Calculated properties

- CdI2-type SiS2: r²SCAN+D3(BJ) mean lattice thermal conductivity at 300 K 25.63 W/(m K), lattice thermal conductivity across the c axis at 300 K 37.09 W/(m K), mean lattice thermal conductivity at 300 K with a single isotope of each element 26.01 W/(m K)
- ZnTe (F-43m), +1.5% shear strain between [110] and [001]: DFT (r2SCAN) mean lattice thermal conductivity at 300 K 19.73 W/(m K), mean lattice thermal conductivity at 300 K with a single isotope of each element 20.66 W/(m K); vs expt.: unstrained ZnTe (F-43m): thermal conductivity 18 W/(m K) (300 K)
- MgBeSe2 (P-4m2): PET-OMAD-S (machine-learned potential) mean lattice thermal conductivity at 300 K 23.41 W/(m K), lattice thermal conductivity across the c axis at 300 K 26.30 W/(m K), lattice thermal conductivity along the c axis at 300 K 17.64 W/(m K), mean lattice thermal conductivity at 300 K with a single isotope of each element 26.03 W/(m K)
- Al3PAs2 (Imm2), (001) biaxial strain, ε = -1.5%: PET-OMat-S (machine-learned potential) mean lattice thermal conductivity at 300 K 45.29 W/(m K), mean lattice thermal conductivity at 300 K with a single isotope of each element 45.29 W/(m K)
- ordered RbZnP0.5As0.5 (P-6m2): DFT (PBEsol) (remark: doubtful: two programs disagree under PBEsol) mean lattice thermal conductivity at 300 K 2.997 W/(m K), lattice thermal conductivity across the c axis at 300 K 3.967 W/(m K), lattice thermal conductivity along the c axis at 300 K 1.058 W/(m K), mean lattice thermal conductivity at 300 K with a single isotope of each element 3.069 W/(m K)
- half-Heusler NbFeSb, (001) biaxial strain, ε = -2%: PET-MAD-S 1.6 (machine-learned potential) mean lattice thermal conductivity at 300 K 30.41 W/(m K), lattice thermal conductivity across the c axis at 300 K 30.73 W/(m K), lattice thermal conductivity along the c axis at 300 K 29.76 W/(m K), mean lattice thermal conductivity at 300 K with a single isotope of each element 30.73 W/(m K); vs expt.: unstrained NbFeSb (F-43m): thermal conductivity 17 W/(m K) (polycrystal, 295 K), thermal conductivity 14 W/(m K) (polycrystal, 295 K, laser flash), thermal conductivity 17.3 W/(m K) (polycrystal, 99% dense, 295 K, less the electrons' part, laser flash)
- rhombohedral GeTe: PET-MAD-S 1.6 (machine-learned potential) mean lattice thermal conductivity at 300 K 4.054 W/(m K), lattice thermal conductivity across the c axis at 300 K 4.794 W/(m K), lattice thermal conductivity along the c axis at 300 K 2.574 W/(m K), mean lattice thermal conductivity at 300 K with a single isotope of each element 4.191 W/(m K); vs expt.: thermal conductivity 1.75 W/(m K) (polycrystal, 295 K, less the electrons' part, laser flash), thermal conductivity 7 W/(m K) (300 K), thermal conductivity 2.04 W/(m K) (lattice part)
- ordered Cd0.5Hg0.5Se (P3m1), superlattice with 2/2 periodicity: DFT (r2SCAN) (remark: doubtful) mean lattice thermal conductivity at 300 K 0.975 W/(m K), mean lattice thermal conductivity at 300 K with a single isotope of each element 0.980 W/(m K)
- kesterite Cu2ZnSiS4: PET-OMAD-S (machine-learned potential) mean lattice thermal conductivity at 300 K 7.662 W/(m K), lattice thermal conductivity across the c axis at 300 K 7.652 W/(m K), lattice thermal conductivity along the c axis at 300 K 7.684 W/(m K), mean lattice thermal conductivity at 300 K with a single isotope of each element 7.734 W/(m K)
- Ca2AuAs (Fm-3m): PET-OMat-S (machine-learned potential) mean lattice thermal conductivity at 300 K 1.283 W/(m K), mean lattice thermal conductivity at 300 K with a single isotope of each element 1.286 W/(m K)
- Ba2ZrSnO6 (Fm-3m): DFT (r2SCAN) mean lattice thermal conductivity at 300 K 9.019 W/(m K), mean lattice thermal conductivity at 300 K with a single isotope of each element 9.136 W/(m K)
- AlSiP (P3m1), (0001) biaxial strain, ε = -3%: PET-MAD-S 1.6+D3(BJ) (machine-learned potential) mean lattice thermal conductivity at 300 K 100.5 W/(m K), lattice thermal conductivity across the c axis at 300 K 103.3 W/(m K), lattice thermal conductivity along the c axis at 300 K 94.93 W/(m K), mean lattice thermal conductivity at 300 K with a single isotope of each element 101.9 W/(m K)